DFT results

formula & space group & system & functional & remark & result & measured \\
\hline
Cd1 Pb1 Se4 Sn2 & C2/m & - & r2SCAN+rVV10 & - & theoretical lowest direct band-gap energy E_dir 0.736 eV & - \\
Al1 F6 Na1 Tl2 & Fm-3m & - & BLYP & - & incompressibility 41 GPa & - \\
La2Rh4FeNiB2 & I4/mmm & - & PBEsol & - & theoretical band gap 0.00 eV & - \\
Be1 Cd3 S1 Te3 & R3m & - & PBEsol & - & average electron effective mass 0.09 m0 & - \\
post-perovskite CaSnO₃ & - & uniaxially strained by -2% along [100] & r2SCAN0 & - & theoretical band gap 5.71 eV & unstrained CaSnO3 (orthorhombic perovskite, Pnma): band gap 4.4 eV \\
Hg4 Se3 Te1 & R3m & - & HSE06 & - & V/N 30.9 Å³/atom & - \\
MnHfBr6 & R-3 & - & HISS & - & maximum atom-resolved spin moment 4.712 Bohr magnetons & - \\
Ag2 Au1 Br1 Se3 Te1 & Cm & - & HSE06 & - & theoretical band gap 1.24 eV & - \\
Al1 Ga2 In1 N1 P3 & Pmm2 & - & r2SCAN & - & density ρ 4.335 g/cm^3; avg. NN distance rNN 2.216 Å; unit-cell parameter a 3.714 Å; lattice parameter b 7.645 Å; c-axis lattice parameter 5.236 Å; average distance from N to its 4 nearest neighbors 2.052 Å & - \\
InAl2GaAs2Sb2 & Pm & +1.5% biaxial strain in the (010) plane & MS0 & - & V/N 28.0 Å³/atom & - \\
Cd1 Cu1 Pt2 & P4mm & - & PBEsol & - & D(E) averaged from about 0.2 eV below to about 0.2 eV above EF 0.490 states/eV per atom; mean Fermi speed 6.648 10⁵ m/s; Voigt–Reuss–Hill shear modulus 60.27 GPa; VRH-averaged elastic modulus E 162.9 GPa; elastic stiffness constant C11 293.0 GPa; elastic stiffness constant C12 106.6 GPa & - \\
MnCoPtNi & Pmmm & +0.75% biaxial strain in the (001) plane & LDA & - & magnetization M 1.38 μ_B/atom & - \\
Ag3 O4 U1 & I4/mmm & - & r2SCAN+SOC & doubtful & D(E) averaged from about 0.2 eV below to about 0.2 eV above EF 0.293 states/eV per atom & - \\
Ga2AlBSb4 & P-42m & - & r2SCAN & - & unit-cell parameter a 5.943 Å; c-axis lattice parameter 5.906 Å; density ρ 5.288 g/cm^3; avg. NN distance rNN 2.470 Å; average distance from Ga to its 4 nearest neighbors 2.640 Å & - \\
In3AlAs3Sb & Pmm2 & - & r2SCAN & - & V/N 28.4 Å³/atom & - \\
PtCuPS2 & Cmc21 & - & HISS & doubtful & average electron effective mass 0.35 m0 & - \\
β-ZnMoO₄ & - & - & PET-MAD-S 1.6 (machine-learned potential) & - & V/N 10.9 Å³/atom & ZnMoO4 (P-1): volume 14.27 Å³/atom (diffraction) \\
inverse spinel Mg2TiO4 & Imma & - & HSE06 & - & theoretical band gap 4.35 eV & - \\
Cu1 Rh1 Si2 Y1 & I-4m2 & - & r2SCAN-L & - & D(E) averaged from about 0.2 eV below to about 0.2 eV above EF 0.585 states/eV per atom & - \\
N1 Ta1 Ti1 & P31m & - & MACE-MPA-0 (machine-learned potential) & - & Voigt–Reuss–Hill shear modulus 103.1 GPa; VRH-averaged elastic modulus E 271.6 GPa; elastic stiffness constant C11 396.0 GPa; elastic stiffness constant C12 169.7 GPa; elastic stiffness constant C13 168.9 GPa; elastic stiffness constant C33 416.9 GPa & - \\
As1 Ga2 Sb1 & Cm & - & r2SCAN & - & theoretical lowest direct band-gap energy E_dir 0.398 eV & GaAs0.5Sb0.5 (alloy, F-43m): band gap 0.81 eV \\
Sn2SiGe5 & Cm & +1% biaxial strain in the (001) plane & GFN1-xTB (tight binding) & without LO-TO splitting & top zone-centre optical mode 338 cm^-1 & - \\
Al2 As4 B1 Ga1 & Pmm2 & - & r2SCAN & - & hole conductivity effective mass (directional harmonic mean) 0.207 m0; maximum phonon frequency at Γ (simulation cell) 583.2 cm^-1 & - \\
Ga2 Mg1 N4 Si1 & I-42m & at 3 GPa & evGW0@r2SCAN & - & theoretical lowest direct band-gap energy E_dir 5.130 eV & - \\
AlB2-type VB₂ & P6/mmm & uniaxially strained by -1.5% along [0001] & r2SCAN & - & V/N 7.7 Å³/atom & unstrained VB2 (P6/mmm): volume 7.82 Å³/atom (diffraction) \\
Mn1 Ni3 S4 & P-43m & - & PBEsol & - & V/N 16.3 Å³/atom & - \\
Ag2 Al1 Cu1 & P4/mmm & - & EAM (force field) & doubtful: it relaxed to a cell whose proportions differ from the given one's by over 8% & V/N 15.8 Å³/atom & - \\
Co1 Pd8 & I4/mmm & - & HSE06 & - & theoretical band gap 0.00 eV & - \\
Ag1 Zn3 & I4/mmm & fixed PdZn₃ cell & r2SCAN+SOC & - & D(E) averaged from about 0.2 eV below to about 0.2 eV above EF 0.230 states/eV per atom & - \\
Fe1 Mn1 Nb4 Ta4 & Cmmm & uniaxially strained by +2.4% along [010] & HSE06 & - & V/N 16.5 Å³/atom & - \\
Pb3 S2 Te2 Zn1 & R3m & - & HSE06 & - & enthalpy of formation -0.41 eV/atom & - \\
BaPb2SnTe4 & P4/mmm & - & MACE-MPA-0 (machine-learned potential) & - & V/N 37.1 Å³/atom & - \\